Calculated properties

PBEsol predicts that trigonal Nb-Ta-W compound NbTa2W3 (P-3m1, No. 164) has a ΔHf of -0.07 eV/atom.
PBEsol predicts that cubic ordered BaZr0.5Ti0.5O3 (Fm-3m, No. 225) (uniaxial strain ∥ [111]: -0.75%) has a lowest ω_opt(Γ) (< 0 if imaginary) of 104.8 cm⁻¹, a mean high-frequency relative permittivity of 5.669, a n_avg (long-wavelength limit, mean over directions) of 2.381 and a Δn (ne − no) of -0.006.
PBEsol gives BeZnTe2 (Pmc21) a cell volume per atom of 24.9 Å³/atom.
PBEsol gives Ag3Au5 (Amm2) a DOS within ~0.4 eV of EF of 0.290 states/eV per atom, a VRH shear modulus G of 38.39 GPa, a polycrystalline Young's modulus (Hill) of 106.2 GPa, a highest Γ-point phonon frequency of the simulation cell of 170.5 cm⁻¹, a ΔH_mix from the P63/mmc end members Au and Ag of -51.14 meV/atom and a Poisson's ratio from the Hill-averaged bulk and shear moduli of 0.383.
r2SCAN gives trigonal lithium iridium oxide (LiIrO2) (P-3m1, No. 164) (remark: doubtful) an orientationally averaged effective hole mass (harmonic average) of 1.928 m0.
r2SCAN predicts that ZrTa2Si2 (P4/mbm) has a cell length a of 6.877 Å, a c lattice constant of 3.486 Å, a calculated density of 10.26 g/cm^3 and an average nearest-neighbour interatomic distance of 2.575 Å.
HSE06 predicts that K2NiF4-type ZrBa2O4 ((001) biaxial strain, ε = -4.5%) has a cell volume per atom of 15.9 Å³/atom. Measurements on unstrained ZrBa2O4 (I4/mmm) find a volume of 17.16 Å³/atom (diffraction).
PBEsol+SOC gives tetragonal cadmium tin diphosphide (CdSnP2) (I-42d, No. 122) (cell parameters taken from ZnSnP2) a calculated Eg^dir of 0.872 eV. As measured, unstrained CdSnP2 (chalcopyrite, I-42d) has a band gap of 1.17 eV.
r2SCAN+rVV10 predicts that orthorhombic cobalt(II) metasilicate (CoSiO3) (Pmma, No. 51) has a ΔHf of -2.19 eV/atom.
Tersoff (force field) predicts that zinc-blende GaAs (F-43m) (+2.25% shear strain between [110] and [001]) has an E(ε) − E(0) of 1.398 meV/atom and a shear stress of 0.881 GPa.
PBEsol predicts that tetragonal La-In-Ag-Zn compound La6InAgZn4 (I4/mmm, No. 139) (uniaxial ε_[001] = +2.4%, ε⊥ = 0) has a lowest ω_opt(Γ) (< 0 if imaginary) of 27.95 cm⁻¹.
MS2 gives trigonal KGeP (P3m1, No. 156) a ΔHf of -0.32 eV/atom.
r2SCAN predicts that hexagonal rubidium actinium telluride (RbAcTe2) (P6_3/mmc, No. 194) has a calculated density of 5.344 g/cm^3, an average nearest-neighbour interatomic distance of 3.452 Å, a cell length a of 4.866 Å, a c lattice constant of 17.20 Å and an avg. NN distance at the Rb site (6 neighbors) of 3.737 Å.
HSE06 gives tetragonal ZnCaGeS4 (I-4, No. 82) an effective mass of electrons of 0.48 m0.
MS-B86bl predicts that AlN (F-43m) has a calculated energy gap of 3.59 eV. Measurements on AlN (F-43m) find a band gap of 5.34 eV (zinc blende, indirect).
r2SCAN+rVV10 gives tetragonal ordered Hf2.5Zr0.5Rh2Cu (I4/mmm, No. 139) a cell volume per atom of 16.9 Å³/atom.
CAM-B3LYP+SOC predicts that rhombohedral beryllium zinc selenide (BeZn3Se4) (R3m, No. 160) has a cell volume per atom of 21.7 Å³/atom.
PET-OMat-S (machine-learned potential) predicts that cubic magnesium rhodium antimonide (MgRhSb) (F-43m, No. 216) (remark: without LO-TO splitting) has a highest optical phonon frequency at Γ of 239 cm⁻¹.
mBEEF gives rhombohedral ordered Ba2AsBr0.5I0.5 (R-3m, No. 166) a cell volume per atom of 41.4 Å³/atom.
SOGGA gives tetragonal calcium tin nitride (CaSnN2) (I-42d, No. 122) a calculated Eg^dir of 1.216 eV. Experiment gives CaSnN2 (R-3m) a band gap of 2.3 eV (UV-vis diffuse reflectance).
PET-OMat-S (machine-learned potential) gives ZrIr2Ni (P4/mmm) a stiffness matrix element C44 of 145.1 GPa, a Poisson's ratio from the Hill-averaged bulk and shear moduli of 0.282, a polycrystalline longitudinal elastic wave velocity vl of 5.190 km s⁻¹, a polycrystalline transverse sound velocity of 2.860 km s⁻¹ and a Debye temperature from elastic constants of 385.1 K.
WC gives cubic yttrium indium nitride (Y3InN) (Pm-3m, No. 221) ((001) biaxial strain, ε = +1.5%) a DOS within ~0.2 eV of EF of 0.411 states/eV per atom.
GFN1-xTB (tight binding) predicts that rhombohedral AlGa2BAs4 (R3m, No. 160) has a K0 of 75 GPa.
HSE06 predicts that Hf3TiRh4Bi4 (P-43m) (remark: doubtful: two programs disagree under PBEsol) has a calculated energy gap of 1.14 eV.
PBEsol gives tetragonal Ti-Ni-Ga compound TiNiGa (I4mm, No. 107) a ΔHf of -0.47 eV/atom.
TASK gives trigonal cesium silver iridium chloride (Cs2AgIrCl6) (P-3m1, No. 164) a calculated energy gap of 2.63 eV.
optB88-vdW gives tetragonal Ni-Pt-Pd compound Ni2PtPd (P4/mmm, No. 123) a magnetic moment per atom of 0.52 μ_B/atom.
HSE06 predicts that L10 FePt (P4/mmm) has a magnetic moment per atom of 1.86 μ_B/atom. Experimentally, it has a net moment of 1.7 μB/atom.
PET-OMat-S (machine-learned potential) gives tetragonal W-Al compound W2Al (I4/mcm, No. 140) a VRH shear modulus G of 91.61 GPa, a polycrystalline Young's modulus (Hill) of 241.2 GPa, a stiffness matrix element C11 of 311.3 GPa, a stiffness matrix element C12 of 211.2 GPa, a stiffness matrix element C13 of 139.5 GPa and a stiffness matrix element C33 of 367.3 GPa.
r2SCAN predicts that orthorhombic ordered In0.4Ga0.2Al0.4Sb (Imm2, No. 44) has an orientationally averaged effective hole mass (harmonic average) of 0.114 m0.
HSE06 predicts that Lu3C2 (P-3m1) has a stiffness matrix element C33 of 79.79 GPa, a stiffness matrix element C44 of 9.74 GPa, a Poisson's ratio from the Hill-averaged bulk and shear moduli of 0.277, a polycrystalline longitudinal elastic wave velocity vl of 3.360 km s⁻¹, a polycrystalline transverse sound velocity of 1.867 km s⁻¹ and a Debye temperature from elastic constants of 229.4 K.
r2SCAN gives omega-columbium (uniaxial strain ∥ [1-100]: -1.5%) a cell volume per atom of 18.3 Å³/atom. Experimentally, unstrained Nb (Im-3m) has a volume of 18.56 Å³/atom (diffraction).